First-principles data

| crystal | space group | case | theory | remark | result | measured |
|---|---|---|---|---|---|---|
| CoPdCu₂N | P4/mmm | -3% biaxial strain in the (001) plane | r²SCAN+SOC | doubtful | DOS near EF (about ±0.2 eV) 0.677 states/eV per atom | - |
| IrPd3In4 | P4/mmm | - | PBEsol+SOC | - | DOS near EF (about ±0.2 eV) 0.330 states/eV per atom | - |
| TaNb3CN | Cm | - | HSE06 | - | DOS near EF (about ±0.2 eV) 0.459 states/eV per atom | - |
| CuZnAs | Cmcm | - | optPBE-vdW | - | DOS near EF (about ±0.2 eV) 0.355 states/eV per atom | - |
| Cr₂InB₂ | Cmmm | +4.5% uniaxial strain along [010], other dimensions held | r²SCAN+rVV10 | - | DOS near EF (about ±0.2 eV) 0.727 states/eV per atom | - |
| TaWGeSi₃ | P4mm | -1.6% biaxial strain in the (100) plane | r²SCAN-L | - | DOS near EF (about ±0.2 eV) 0.227 states/eV per atom | - |
| FeGeF₆ | R-3 | - | MS-PBEl | doubtful: the run may have ended in a false, metastable or unconverged electronic or spin state | DOS near EF (about ±0.2 eV) 0.662 states/eV per atom; spin polarization around the Fermi energy -100 % | - |
| Sc₂Ge | P-3m1 | - | HSE06+D3(BJ) | - | DOS near EF (about ±0.2 eV) 0.630 states/eV per atom; Fermi velocity averaged over the Fermi surface 2.394 10⁵ m/s; C11 87.10 GPa; C12 36.44 GPa; C13 30.67 GPa; C33 86.44 GPa | - |
| TaSi | P2₁3 | - | r2SCAN | - | DOS near EF (about ±0.2 eV) 0.287 states/eV per atom | - |
| TiSb₂ | I4/mmm | - | r2SCAN | - | DOS near EF (about ±0.2 eV) 0.629 states/eV per atom; Fermi velocity averaged over the Fermi surface 5.283 10⁵ m/s; Drude plasma energy ħω_p averaged over directions 5.324 eV; Drude ħω_p (ab-plane component) 5.428 eV; unscreened plasma frequency along c 5.110 eV; (ρλ)_avg over directions 11.52 10⁻¹⁶ Ω m² | - |
| ordered PtSi₀.₅Ge₁.₅ | P3m1 | - | optB88-vdW | - | DOS near EF (about ±0.2 eV) 0.418 states/eV per atom | - |
| Nb₅Si | Cmmm | on the lattice of Nb5Ga | r2SCAN | - | DOS near EF (about ±0.2 eV) 0.811 states/eV per atom | - |
| HfVCS | P-6m2 | on the lattice of HfNbCS | r²SCAN+SOC | - | DOS near EF (about ±0.2 eV) 0.495 states/eV per atom | - |
| NbTiGe | P-62m | - | PBEsol | doubtful: the average over energy may be far from the value at the Fermi level itself, and can even change the other way | DOS near EF (about ±0.2 eV) 0.762 states/eV per atom | - |
| Ni₂PtPd | P4/mmm | - | SOGGA | - | DOS near EF (about ±0.2 eV) 1.575 states/eV per atom; Fermi velocity averaged over the Fermi surface 2.670 10⁵ m/s; spin polarization around the Fermi energy -56.45 %; maximum local spin moment 0.722 Bohr magnetons | - |
| Zr2Te | P63/mmc | - | optPBE-vdW | - | DOS near EF (about ±0.2 eV) 0.477 states/eV per atom | - |
| Ca₂PtAu₃ | R-3m | on the lattice of Ca2PtNi3 | LDA | - | DOS near EF (about ±0.2 eV) 0.435 states/eV per atom | - |
| NbW₂ | Fd-3m | - | HSE06 | - | DOS near EF (about ±0.2 eV) 0.662 states/eV per atom | - |
| LaRh₂Ge₂ | I4/mmm | - | r2SCAN | - | DOS near EF (about ±0.2 eV) 0.499 states/eV per atom; Drude plasma energy ħω_p averaged over directions 4.059 eV; Drude ħω_p (ab-plane component) 3.241 eV; unscreened plasma frequency along c 5.331 eV; (ρλ)_avg over directions 16.65 10⁻¹⁶ Ω m²; ρ0λ within the basal plane 23.24 10⁻¹⁶ Ω m² | - |
| ordered ZrAl₀.₅In₀.₅ | Pmmm | - | LAK | - | DOS near EF (about ±0.2 eV) 0.640 states/eV per atom; Fermi velocity averaged over the Fermi surface 4.419 10⁵ m/s | - |
| HfNiSi | I4/mmm | - | MS2 | - | DOS near EF (about ±0.2 eV) 0.641 states/eV per atom | - |
| Pd₂In₂Sn | P-3m1 | - | PBEsol | - | DOS near EF (about ±0.2 eV) 0.255 states/eV per atom; Hill-averaged shear modulus GH 38.09 GPa; polycrystalline Young's modulus (Hill) 102.0 GPa; C11 148.5 GPa; C12 84.80 GPa; C13 74.60 GPa | - |
| B2 TiRe | - | - | AM05 | - | DOS near EF (about ±0.2 eV) 0.741 states/eV per atom; Fermi velocity averaged over the Fermi surface 6.314 10⁵ m/s | - |
| VWCN | Amm2 | - | HSE06 | - | DOS near EF (about ±0.2 eV) 0.083 states/eV per atom | - |
| NiB | Cmcm | -1.5% uniaxial strain along [010] | HSE06 | - | DOS near EF (about ±0.2 eV) 0.187 states/eV per atom; Fermi velocity averaged over the Fermi surface 6.542 10⁵ m/s; strain energy 2.070 meV atom⁻¹; uniaxial stress (+ tensile, − compressive) -5.601 GPa | - |
| AgErTe₂ | R-3m | - | LDA | - | DOS near EF (about ±0.2 eV) 4.482 states/eV per atom; Fermi velocity averaged over the Fermi surface 0.428 10⁵ m/s; spin polarization around the Fermi energy -90.51 %; maximum local spin moment 2.479 Bohr magnetons | - |
| Zr₂TiRh₃ | P4/mmm | - | LDA | - | DOS near EF (about ±0.2 eV) 0.941 states/eV per atom | - |
| Cu2Sb-type MnAlGe | P4/nmm | - | WC | - | DOS near EF (about ±0.2 eV) 0.457 states/eV per atom; spin polarization around the Fermi energy -4.52 %; maximum local spin moment 2.061 Bohr magnetons | ordered moment = 1.4 μB (powder, for Mn, neutron diffraction) |
| YZrSnC | P-3m1 | on the lattice of ScZrSnC | HSEsol | - | DOS near EF (about ±0.2 eV) 0.279 states/eV per atom | - |
| TiTa4Mo | C2/m | +1.5% uniaxial strain along [100] | WC | - | DOS near EF (about ±0.2 eV) 1.348 states/eV per atom | - |
| LaTiP₂ | R-3m | - | PBEsol | - | DOS near EF (about ±0.2 eV) 0.541 states/eV per atom; Fermi velocity averaged over the Fermi surface 4.223 10⁵ m/s | - |
| Cd₂Ag₃ | Immm | - | HSE06 | - | DOS near EF (about ±0.2 eV) 0.236 states/eV per atom | - |